DFT results

We ran PBE on the (100) face of VMnP in P4/nmm (film 8.7 angstroms in thickness) (remark: doubtful) and found that its N(E) within ~0.2 eV of E$_F$ is 0.869 states/eV per atom, its spin polarization near E$_F$ is -3.78 % and its maximum spin magnetic moment on a single atom is 3.118 μ_B.
When Sn$_3$SiO$_8$ in C2/m is calculated with PBEsol, the atomic volume is 11.0 A^3/atom.
When the (010) surface of Hg5SeTe4 in Cm (6.8 Å film) is calculated with PBE+D3(BJ), the ionisation energy is 4.69 eV.
We ran LDA on the (11$\bar{2}$0) face of ScInAl$_2$N$_4$ in P3m1 (film 8.3 angstroms in thickness) and found that its computed E$_g$ is 1.40 eV.
We ran PET-OMat-S (machine-learned potential) on Hf2Ni8As3P in Amm2 and found that its B$_0$ is 177 GPa.
In experiments on Al0.5Ga1.5O3 (alloy, monoclinic beta, C2/m), the band gap is 5.15 eV (film, XPS energy loss onset). When Ga-site Hg (site 1 of 3) in Ga$_3$AlO$_6$ in R3 (site fraction 1/12) is calculated with HSE06, the computed largest gap near E$_F$ is 3.454 eV, the computed E$_{LUMO}$ − E$_{HOMO}$ is 0.000 eV, the total spin moment per cell is 1 μ_B and the maximum spin magnetic moment on a single atom is 0.183 μ_B.
We ran PBE on K$_5$Sr$_2$P$_3$ in I4/mmm and found that its computed E$_g$ is 0.43 eV.
We ran PBE on K-site Ba in KAu$_5$ in P6/mmm (site fraction 1/6) and found that its energy of substitution is -1.41 eV.